Formula & Space group & lab value & Theory & Remark & Net moment [μB per atom] \\
\hline
Lu & P6_3/mmc, hexagonal & - & vdW-DF2 & - & 0.00 \\
η-carbide-type Ni2Ti4O & - & - & RPBE & in its own antiferromagnetic order & 0.00 \\
Fe2GeO4 & Fd-3m & - & B3LYP & in its own antiferromagnetic order & 0.00 \\
CaTi2O4-type Cr2MgO4 & - & - & rev-vdW-DF2 & in its own antiferromagnetic order & 0.00 \\
TiBr2 & P-3m1 & - & BEEF-vdW & in its own antiferromagnetic order & 0.00 \\
cubic Laves phase Co2Ta & - & - & RPBE & - & 0.25 \\
CdEuGeSe4 & Ama2, orthorhombic & - & revPBE+D3 & in its own antiferromagnetic order & 0.00 \\
1T-CrTe2 & P-3m1, trigonal & saturation moment per atom 0.5667 μB & revPBE & in its own antiferromagnetic order & 0.00 \\